We ran hybrid DFT (HSE06) on Ga4Al2P5Sb (P3m1) (with the lattice vectors of Ga4Al2As5Sb) and found that its calculated VBM–CBM gap is 0.36 eV.

In the lab, InGa4N5 (alloy, P63mc) shows a band gap of 2.66 eV (film, 45 nm, band-edge photoluminescence peak). We ran r²SCAN+rVV10 on InGa4N5 (Imm2) and found that its calculated VBM–CBM gap is 1.32 eV.